crystal & space group & functional & calculated band gap [eV] & experiment \\
\hline
PdSr2O3 & Immm, orthorhombic & HSE & 2.07 & - \\
LiZr2N3 & Immm & r²SCAN & 1.03 & - \\
Al2PaYC3 & P2_1/m, monoclinic & r²SCAN & 0.00 & - \\
ScGeH & Pnma & r²SCAN & 0.00 & - \\
Cs4AuBi3 & P21 & r2SCAN+rVV10 & 0.54 & - \\
NaRbTe & P4/nmm, tetragonal & evGW0 & 4.04 & - \\
ordered SiTe0.5Se1.5 & C2, monoclinic & r²SCAN & 2.21 & - \\
ScNaCl4 & P2/m, monoclinic & HSE06+D3 & 4.70 & - \\
HfCaSr3O6 & R-3c, rhombohedral & r²SCAN & 4.46 & - \\
BiSbTeSe2 & P2_1/m, monoclinic & HSE & 0.91 & BiSbTeSe2 (alloy, R-3m): band gap = 0.26 eV (5 K, onset of infrared transmittance) \\
GaSeBr & Pnma & HSE06+D3 & 3.24 & - \\
FeNi2LiO4 & I4/mmm, tetragonal & HSE & 3.52 & - \\
Cd2GeSe4 & I-4 & DD-r2SCANH with spin-orbit coupling & 2.07 & - \\
HgAgLiI4 & P222, orthorhombic & r²SCAN & 1.65 & - \\
titanyl sulfate & P2_1/c, monoclinic & HSE & 4.84 & - \\
Mo3Al4Zn4O16 & P6_3mc, hexagonal & r2SCANh & 2.58 & - \\